First-principles data

formula; space group; case; method; remark; calculated band gap [eV]; experiment
stannite-type SnCoCu2S4; -; -; r²SCAN0; -; 2.64; -
NdTe2; P4/nmm, No. 129; -; r²SCAN0; 4f levels left out; 0.00; band gap 0.48 eV
defect chalcopyrite In2CdTe4; -; -; DFT-r2SCAN; -; 1.35; band gap 1.15 eV (indirect)
Ba3GeS5; Pnma; on the r2SCAN+rVV10 structure; r²SCANh; -; 3.15; band gap 3.0 eV (orthorhombic, single crystal)
In2La2BaSe7; Pbam, No. 55; on the r2SCAN+rVV10 structure; G0W0@r²SCAN; -; 1.93; -
Ga4Pb4GeS12; P-421c, No. 114; -; PBE0; -; 3.88; band gap 2.35 eV (optical spectrum)
KH3Se2O6; Pbcn, No. 60; on the r2SCAN+rVV10 structure; G0W0@r²SCAN; -; 7.62; optical gap 4.88 eV (single crystal, 293 K, optical absorption edge)
In2Na2GeSe6; Cc, No. 9; on the r2SCAN+rVV10 structure; DFT-HSE06; -; 2.41; optical gap 2.47 eV (at an unstated temperature)
minium (Pb3O4); -; on the r2SCAN structure; G0W0@PBE; -; 2.28; band gap 2.25 eV (red lead)
tetragonal BiOI; -; on the r2SCAN+rVV10 structure; HISS; -; 2.66; band gap 1.89 eV (298 K, indirect, optical absorption)
inverse spinel NiFe2O4; Imma; on the r2SCAN+U structure; DFT-HSE06; -; 2.59; -
MnPSe3; R-3, No. 148; -; PBE0; -; 3.31; band gap 2.5 eV